{"compound": "MgCdGe2As4", "space_group": "I-4", "method": "hybrid DFT (HSE06)", "calculated electronic band gap [eV]": 1.0}
{"compound": "Ni3Sn", "space_group": "P63/mmc", "system": "-2.4% uniaxial strain along [1-100]", "method": "HSEsol+SOC", "calculated electronic band gap [eV]": 0.0, "observed": "unstrained Ni3Sn (P63/mmc): band gap 0 eV (metallic, no gap)"}
{"compound": "YAuNiGe2", "space_group": "I-4m2", "system": "on the lattice of YCuNiGe2", "method": "DFT (r2SCAN)", "calculated electronic band gap [eV]": 0.0}
{"compound": "ordered YInSe2.5S0.5", "space_group": "Cm", "method": "DD-RSH-CAM", "calculated electronic band gap [eV]": 1.5}
{"compound": "LaAlSeS", "space_group": "Pm", "method": "TM", "calculated electronic band gap [eV]": 0.3}
{"compound": "ordered Ba0.5Ca0.5F", "space_group": "R-3m", "method": "mBJ", "calculated electronic band gap [eV]": 0.0}
{"compound": "K2CdThTe4", "space_group": "P2/m", "method": "hybrid DFT (HSE06)", "calculated electronic band gap [eV]": 1.6}
{"compound": "Mg3Hf3Ir3InGa2", "space_group": "Imm2", "method": "hybrid DFT (HSE06)", "calculated electronic band gap [eV]": 1.4}
{"compound": "ordered ZnSn0.5Si0.5P2", "space_group": "I-4", "method": "evGW0@r²SCAN", "calculated electronic band gap [eV]": 2.1}
{"compound": "Ba6SrCa2Zn3", "space_group": "Cmm2", "system": "-1.5% biaxial strain in the (001) plane", "method": "hybrid DFT (HSE06)", "calculated electronic band gap [eV]": 0.0}
{"compound": "Na2InSbI3Br3", "space_group": "P1", "method": "TASK", "calculated electronic band gap [eV]": 2.2}
{"compound": "Mn4FeGa", "space_group": "C2/m", "method": "PBEsol+DMFT", "calculated electronic band gap [eV]": 0.0}